Simulation summary

Compound & Symmetry & Functional & Cell volume per atom [Å³/atom] & expt. \\
\hline
NaCl-type PaC & - & r2SCAN+rVV10 & 16 & - \\
Tl2TeI6 & P21/c & r2SCAN+rVV10 & 40 & volume 40.12 Å³/atom (diffraction) \\
Cu3SbSe4 & I-42m & r2SCAN+rVV10 & 22 & volume 22.59 Å³/atom (diffraction) \\
TlYTe4 & P4/nbm, #125 & r2SCAN & 34 & - \\
Rb2MgSnTe4 & I-42m, #121 & r2SCAN+rVV10 & 36 & - \\
Ba2Mg3H10 & C2/m & r2SCAN+rVV10 & 13 & - \\
AgCuAl2S4 & I-42m, #121 & rev-vdW-DF2 & 20 & - \\
Mg2GeO4 & P-3m1, #164 & r2SCAN & 11 & Mg2GeO4 (Fd-3m): volume 10.01 Å³/atom (diffraction) \\
orthorhombic LiGaSe2 & - & r2SCAN+rVV10 & 23 & volume 22.98 Å³/atom (diffraction) \\
NdW6S8 & R-3, #148 & r2SCAN+rVV10 & 18 & - \\
ScNbGe & P4/nmm & PBEsol & 18 & - \\
SrCaCd & P4/nmm, #129 & r2SCAN+rVV10 & 36 & - \\
Nb5Al2C3 & R-3m, #166 & r2SCAN & 14 & - \\
Sc4Ni3Ga & Im-3m, #229 & r2SCAN & 16 & - \\
Li3Nb3TeO12 & P1, #1 & r2SCAN & 11 & - \\
NaRh2O4 & Pnma & r2SCAN & 10 & volume 10.51 Å³/atom (diffraction) \\
FeCo5Al4 & R-3m, #166 & r2SCAN & 11 & - \\
YTi2O5 & Pmmn & r2SCAN & 13 & - \\
CsLiBrCl & P4/nmm, #129 & r2SCAN+rVV10 & 30 & - \\
Fe2MnGe & Fm-3m, #225 & r2SCAN & 12 & - \\
La2NiTiO6 & P2_1/c, #14 & r2SCAN+U & 12 & - \\
Cd2ZnTe2Se & Cmc2_1, #36 & r2SCAN & 31 & - \\
Ba3MgSn3 & Cmcm, #63 & r2SCAN & 37 & - \\
BaErCd4 & P6/mmm, #191 & r2SCAN & 29 & - \\